compound & symmetry & case & observed & theory & remark & result \\
\hline
ordered InP$_{0.5}$As$_{0.5}$ & P-4m2 & - & - & PBEsol & without LO-TO splitting & highest optical phonon frequency at Γ 296 1/cm \\
Li$_{2}$ZnGe & F-43m & - & volume = 14.28 Å³/atom (diffraction) & BLYP & - & average volume per atom 15.4 Å^3/atom \\
SrHgO2 & R-3m & - & - & SevenNet-l3i5 (machine-learned potential) & without LO-TO splitting & highest optical phonon frequency at Γ 610 1/cm \\
GaBPSb & P3m1 & - & - & PBEsol & - & m$_{h}$* (harmonic average over directions) 0.235 m₀; G$_{VRH}$ 65.49 GPa; Hill-averaged Young's modulus 158.8 GPa; elastic stiffness constant C$_{11}$ 193.3 GPa; elastic stiffness constant C$_{12}$ 49.02 GPa \\
GeSiC2 & P-4m2 & - & - & PET-MAD-S 1.6 (machine-learned potential) & - & direction-averaged lattice contribution to the thermal conductivity at 300 K 213.5 W/m-K; κ$_{L}$ perpendicular to c at 300 K 220.8 W/m-K; lattice thermal conductivity in the c direction at 300 K 198.9 W/m-K; lattice thermal conductivity (κ$_{xx}$ + κ$_{yy}$ + κ$_{zz}$)/3 at 300 K with one isotope per element 338.2 W/m-K \\
LuAu$_{2}$ & I4/mmm & keeping the ScAu$_{2}$ lattice & - & PBEsol & - & intrinsic resistivity at 300 K 6.6 μΩ cm \\
BaZn & Pm-3m & on the lattice of BaCd & - & PBEsol & - & e-ph coupling constant 0.573; mean free path l$_{e}$ of conduction electrons at 300 K 4.840 nm \\
ordered Sc$_{0.75}$Al$_{0.25}$N & I4/mmm & (001)-plane biaxial strain: +1%, cell clamped out of plane & - & PBE & - & m$_{h}$* (harmonic average over directions) 0.342 m₀ \\
ordered Ge$_{0.5}$Sn$_{0.5}$S$_{0.5}$Se$_{0.5}$ & R3m & - & - & LDA & - & average volume per atom 22.3 Å^3/atom \\
wurtzite ZnS & P63mc & +1.5% biaxial strain in the (0001) plane & unstrained ZnS (2H, P63mc): band gap = 3.91 eV (2 K, gap at Gamma) & LDA & - & calculated lowest direct band-gap energy E$_{dir}$ 2.146 eV \\
NaCl-type barium sulphide & - & under an applied pressure of 6 GPa & - & PBEsol & - & direction-averaged lattice contribution to the thermal conductivity at 300 K 13.59 W/m-K; lattice thermal conductivity (κ$_{xx}$ + κ$_{yy}$ + κ$_{zz}$)/3 at 300 K with one isotope per element 13.75 W/m-K \\
V & Im-3m & - & volume = 13.86 Å³/atom (diffraction) & PBEsol & - & average volume per atom 13.0 Å^3/atom \\
defect chalcopyrite HgAl$_{2}$Se$_{4}$ & - & - & - & PBEsol & - & G$_{VRH}$ 20.21 GPa; Hill-averaged Young's modulus 51.21 GPa; elastic stiffness constant C$_{11}$ 53.24 GPa; elastic stiffness constant C$_{12}$ 23.81 GPa; elastic stiffness constant C$_{13}$ 30.67 GPa \\
BeTiSi & P6$_{3}$/mmc & - & - & LDA & without LO-TO splitting & highest optical phonon frequency at Γ 717 1/cm \\
RuCuAl$_{2}$ & P4/mmm & - & - & MACE-MPA-0 (machine-learned potential) & - & elastic stiffness constant C$_{44}$ 88.75 GPa; isotropic Poisson ratio (VRH) 0.265; longitudinal wave velocity of the polycrystalline aggregate 6.441 km/s; polycrystalline transverse sound velocity 3.645 km/s; θ$_{D}$ from elastic constants 507.9 K \\
RhGa$_{3}$ & Pm-3m & - & - & optB88-vdW & doubtful & average v$_{F}$ 4.514 10⁵ m/s \\